DFT results

Task: estimate the GGA-PBEsol result for KHfTe2 in R3m (remark: without LO-TO splitting).
Answer: highest Γ-point phonon frequency 184 cm-1

Q: What does r²SCAN give for Cs3SO4H in P-43m?
A: The volume per atom is 23.7 Å^3/atom.

Task: estimate the OFR2 result for PdFe8Pt3 in P2/m.
Answer: net magnetic moment μ 1.98 Bohr magnetons per atom

Task: estimate the GGA-PBEsol result for PuSn2 in Cmmm.
Answer: volume per atom 24.9 Å^3/atom

Q: What does r²SCAN give for Sn4Si3Ge in P3m1 (-0.75% isotropic strain within the (0001) plane)?
A: The volume per atom is 27.1 Å^3/atom.

Task: estimate the SCAN result for MgMnCu4Cd2 in P4/mmm.
Answer: net magnetic moment μ 0.00 Bohr magnetons per atom

Task: estimate the MACE-MPA-0 (machine-learned potential) result for hcp Co in P63/mmc (-2.4% uniaxial strain along [1-100]).
Answer: strain energy 5.130 meV/atom and uniaxial stress σ (positive in tension) -6.346 GPa

Task: estimate the PET-OMat-S (machine-learned potential) result for TaNb10 in C2/m (+1% isotropic strain within the (001) plane).
Answer: volume per atom 18.4 Å^3/atom

Task: estimate the HSE06+D3 result for C18H8N4O2 in C2/m (P = 2 GPa) (remark: doubtful).
Answer: CBM effective mass 1.25 m_0

Task: estimate the GGA-PBEsol result for Ni5Au3 in Cmmm.
Answer: mean density of states in a window of roughly ±0.2 eV centred on E_F 1.566 states/eV per atom, spin polarisation of the electronic states near the Fermi level -71.46 % and largest single-site spin moment (m_max) 0.467 μ_B

Q: What does r²SCAN give for Lu2Zr2S7 in Fd-3m (at the lattice parameters of La2Zr2S7)?
A: The avg. NN distance r_NN is 2.648 angstrom and the mean Lu-site bond distance (CN = 8) is 3.020 angstrom.

Q: What does LAK give for ZrCoZn5 in P4/mmm?
A: The mean density of states in a window of roughly ±0.2 eV centred on E_F is 0.533 states/eV per atom.

Task: estimate the r²SCAN result for Ba2AuN in Cmcm (-2% biaxial strain in the (001) plane).
Answer: volume per atom 26.8 Å^3/atom

Task: estimate the r²SCAN result for K3Mg2F7 in I4/mmm (-1% isotropic strain within the (001) plane).
Answer: harmonic mean of the directional hole effective masses 3.485 m_0, strain energy 1.617 meV/atom and mean in-plane stress σ_∥ (positive = tensile) -1.486 GPa

Task: estimate the SCAN0 result for Al4NP2As in P3m1 (at the lattice parameters of Ga4NP2As).
Answer: theoretical E_g (direct) 1.373 eV

Q: What does rSCAN give for PbMnZnF6 in P312?
A: The harmonic mean of the directional hole effective masses is 4.851 m_0 and the largest single-site spin moment (m_max) is 4.601 μ_B.

Task: estimate the TM result for CoPt6Al in P4/mmm.
Answer: net magnetic moment μ 0.00 Bohr magnetons per atom

Task: estimate the r2SCAN+D3(BJ) result for C8H7ClO2Ru in P-1 (+2% biaxial strain in the (001) plane) (remark: doubtful).
Answer: CBM effective mass 3.14 m_0

Q: What does GGA-PBEsol give for LuPt2Al in Fm-3m?
A: The heat of formation is -1.04 eV/atom.

Task: estimate the MACE-MPA-0 (machine-learned potential) result for CdZn7O8 in P3m1 (+2% isotropic strain within the (11-20) plane).
Answer: volume per atom 13.2 Å^3/atom

Q: What does HSE12s give for C4MnNS5 in C2/c (P = 2 GPa)?
A: The theoretical band-gap energy is 1.60 eV.

Task: estimate the r²SCAN result for Ag3Cd2AsO6 in C2/m.
Answer: mean As-site bond distance (CN = 6) 1.860 angstrom

Q: What does HSE give for ZnCd3SeTe3 in Amm2?
A: The theoretical E_g (direct) is 1.470 eV and the harmonic mean of the directional hole effective masses is 0.246 m_0.

Q: What does GGA-PBEsol give for Li2SnI4 in P-1 (ordered P-1 structure)?
A: The theoretical band-gap energy is 2.18 eV.

Task: estimate the HSE result for Y8Au in P-62m.
Answer: theoretical band-gap energy 0.00 eV

Task: estimate the r²SCAN result for Hf3PdCoAgAl3 in P-6.
Answer: mean density of states in a window of roughly ±0.2 eV centred on E_F 0.402 states/eV per atom

Task: estimate the LDA result for HoCo3Cu2 in P6/mmm.
Answer: theoretical band-gap energy 0.00 eV

Task: estimate the r²SCAN result for RbPbBr3 in Pnma.
Answer: theoretical band-gap energy 3.22 eV

Q: What does GGA-PBEsol give for Al4CO4 in Cmc21 (+1.5% uniaxial strain along [001], other dimensions held) (remark: doubtful)?
A: The harmonic mean of the directional hole effective masses is 5.887 m_0.

Q: What does GGA-PBEsol give for Pb4SnSe2Te3 in R3m (P = 2 GPa)?
A: The volume per atom is 29.7 Å^3/atom.

Task: estimate the GGA-PBEsol result for Ba2NiF6 in P-3m1.
Answer: largest single-site spin moment (m_max) 1.658 μ_B
In the lab, Ba2NiF6 (tetragonal, I4/mmm) shows an ordered moment of 1.9 μB (for Ni, 4.2 K).

Task: estimate the LDA result for CrB in Cmcm.
Answer: volume per atom 7.9 Å^3/atom
Measurements on CrB (Cmcm) find a volume of 8.50 Å³/atom (diffraction).